GGA-PBE gives In3Au5Se4 (indium gold selenide) in C2/m, #12 (remark: doubtful) a density of states within about 0.4 eV of the Fermi level of 0.168 states/eV per atom.
GGA-PBE gives intermetallic Ag2CuAl in P4/mmm, #123 a density of states within about 0.2 eV of the Fermi level of 0.285 states/eV per atom and a mean Fermi velocity of 11.00 10⁵ m/s.
PBE+D3 gives GaS (gallium sulfide) in P-6m2, #187 (on the lattice of GaSe) a theoretical band gap of 0.7 eV. Experimentally, unstrained GaS (P63/mmc) has a band gap of 2.4 eV (approximate).
LDA predicts that intermetallic Ag3In in P-3m1, #164 has a volume of 18 Å³/atom. In experiments on Ag3In (Pm-3m), the volume is 17.79 Å³/atom (diffraction).
GGA-PBEsol gives a freestanding sheet of WMoTe4 (tungsten molybdenum telluride) (+1.5% biaxial strain in its plane) a density of states within about 0.2 eV of the Fermi level of 0.180 states/eV per atom, an energy relative to the unstrained cell of 5.925 meV/atom and a mean in-plane stress, positive in tension of 1.856 N/m.
MACE-MPA-0+D3(BJ) (machine-learned potential) predicts that 1T-Se2Sn in P-3m1, #164 (+1% uniaxial strain along [11-20]) (remark: without LO-TO splitting) has a highest zone-center phonon frequency of 211 cm-1.
PET-OMAD-S (machine-learned potential) gives Na2SnPbI6 (sodium tin lead iodide) in P4/mmm, #123 (at 1.5 GPa) (remark: without LO-TO splitting) a highest zone-center phonon frequency of 143 cm-1.
MS2 predicts that IMgScTe2 in I-4m2, #119 (remark: doubtful: it includes the strain energy of another functional's geometry) has a formation energy of -0.9 eV/atom.